Simulation summary

Formula; Space group; Case; Theory; Remark; Result; experiment
ScRhAu2; P4/mmm; neutral Au-on-Sc antisite, 32-atom cell; r2SCAN meta-GGA; -; density of states within about 0.4 eV of the Fermi level 0.269 states/eV per atom; -
Zn5Cd3S2Se4Te2; Cm; -; r2SCAN meta-GGA; -; electron effective mass 0.13 electron masses; -
orthorhombic NbPtAu; Cmcm; -; PET-MAD-S 1.6 (machine-learned potential); -; formation energy -0.50 eV per atom; -
orthorhombic MgY2; Cmcm; (001) facet, 13.5 Å thick; PET-OMAD-S (machine-learned potential); -; surface energy 0.86 J/m²; -
Zr3O2; -; slab model of the (10-11) surface, with a thickness of about 12 Å; r2SCAN meta-GGA; -; density of states within about 0.2 eV of the Fermi level 0.489 states/eV per atom; -
tetragonal NdCoAsO; P4/nmm; -; HSE06 hybrid DFT; -; calculated band gap 0.00 eV; band gap = 0 eV (metallic, no gap)
tetragonal InSn3Se4; P4/mmm; (110) facet, 14.8 Å thick; PET-OMat-S (machine-learned potential); -; surface energy 0.15 J/m²; -
monoclinic BaScCuSe3; P21/m; -; PET-MAD-S 1.6 (machine-learned potential); -; "shear modulus (Hill average) 28.78 GPa; Young's modulus (Hill average) 72.00 GPa; Poisson's ratio (Hill average) 0.251; longitudinal speed of sound in a polycrystal 4.040 km/s; transverse speed of sound in a polycrystal 2.329 km/s; elastic Debye temperature 262.7 K"; -
rock-salt InAs; Fm-3m; neutral Fe interstitial, 32-atom cell; DFT (PBEsol); -; "density of states within about 0.4 eV of the Fermi level 0.510 states/eV per atom; spin polarisation near the Fermi level -0.23 %; net spin moment of the cell 1.532 μB; largest spin moment on one atom 1.117 μB"; -
tetragonal PbCdZn6Se8; P-42m; neutral Li at an interstitial site, 32-atom supercell, elemental reference states; DFT (PBEsol); -; formation energy -0.02 eV; -
tetragonal NbCrN; P4/nmm; (101) facet, 11.1 Å thick; HSE06 hybrid DFT; -; calculated band gap 0.00 eV; -
LiAlSe2; Pna21; (010) surface, 16.5 Å film; revTPSS; -; ionization energy 6.29 eV; -
tetragonal Y2Pd2Au; P4/mbm; (100) facet, 11.1 Å thick; rMS-RPBEl; doubtful: it includes the strain energy of another functional's geometry; surface energy 1.18 J/m²; -
VRh; P4/mmm; (110) surface, 15.3 Å film; r2SCAN meta-GGA; -; surface energy 2.74 J/m²; -
orthorhombic TaNb12Sb3; Pmmm; -; r2SCAN meta-GGA; doubtful: the average over energy may be far from the value at the Fermi level itself, and can even change the other way; density of states within about 0.4 eV of the Fermi level 0.711 states/eV per atom; -
tetragonal TiNb2Sn; P42/mmc; neutral Sn on the Nb site, 32-atom supercell, elemental reference states; HSE06 hybrid DFT; doubtful: it includes the strain energy of another functional's geometry; formation energy 0.09 eV; -
cubic ordered In0.75Ga0.25Se; Pm-3m; -; DFT (PBEsol); doubtful; "shear modulus (Hill average) 23.76 GPa; Young's modulus (Hill average) 63.24 GPa; energy of mixing from InSe and GaSe in the Fm-3m structure 10.87 meV/atom; Poisson's ratio (Hill average) 0.331; longitudinal speed of sound in a polycrystal 3.815 km/s; transverse speed of sound in a polycrystal 1.917 km/s"; -
tetragonal Th2NSbO; I-4m2; -; DFT (PBEsol); -; bulk modulus 105 GPa; -
tetragonal CaNi4Sn2; I4/mcm; (101) facet, 10.9 Å thick; r2SCAN meta-GGA; -; density of states within about 0.2 eV of the Fermi level 0.664 states/eV per atom; -
beta-molybdenum diboride; -; Br-for-B substitution (site 1 of 2), 1-in-16 replacement; DFT (PBEsol); -; density of states within about 0.4 eV of the Fermi level 0.285 states/eV per atom; -
tetragonal Ir4Rh5Ni; P4/mmm; (110) facet, 3.8 Å thick; HSE06 hybrid DFT; -; calculated band gap 0.00 eV; -
Mo2SSe3; -; Cl substituting for Se (site 2 of 3) in a sheet, 1 in 18; HSE06 hybrid DFT; -; calculated gap between filled and empty levels 0.000 eV; -
tetragonal TaCr2; I41/amd; -; PBEsol+DMFT; -; "largest lasting moment of a d shell in the paramagnet 0.209 μB; largest instantaneous moment of a d shell 1.967 μB; mass enhancement of the quasiparticles 1.218"; -
trigonal CuZnTe2; P3m1; (11-20) facet, 4.1 Å thick; HSE06 hybrid DFT; -; density of states within about 0.2 eV of the Fermi level 0.271 states/eV per atom; -
rhombohedral ZrSe2 (zirconium(IV) selenide); R-3m; two-dimensional structure, 4 layers thick; vdW-DF-cx; -; ionization energy 5.65 eV; ZrSe2 (P-3m1): ionisation energy = 6.12 eV (single crystal, (001) face, photoemission)
rhombohedral ZnSnSbBi; R3m; (11-20) facet, 9.1 Å thick; HSE06 hybrid DFT; -; calculated smallest direct gap 0.467 eV; -
tetragonal La2ZnIn; P4/mmm; (110) facet, 8.0 Å thick; HSE06 hybrid DFT; -; calculated band gap 0.00 eV; -
NaInSe2; R-3m; (11-20) surface, 9.9 Å film; DFT (PBEsol); -; surface energy 0.45 J/m²; -
TlMo2O2Cl7; P-1; Sb substituting for Mo (5-fold site), 1 in 8; DFT-LDA; -; "net spin moment of the cell 7 μB; largest spin moment on one atom 0.786 μB"; -
Cs3Te2Se2; P-1; -; DFT (PBEsol); -; "lattice constant a 5.088 Å; lattice constant b 6.416 Å; lattice constant c 9.906 Å; density 4.311 g/cm³; mean distance to the nearest neighbour 2.999 Å; shortest distance between two atoms 2.517 Å"; -
plumboselite (Pb3SeO5); Cmc21; -; HSE06 hybrid DFT; doubtful: it includes the strain energy of another functional's geometry; formation energy -1.03 eV per atom; -
orthorhombic TiPtSi2; Pmn21; (100) facet, 10.0 Å thick; WC; -; density of states within about 0.2 eV of the Fermi level 0.492 states/eV per atom; -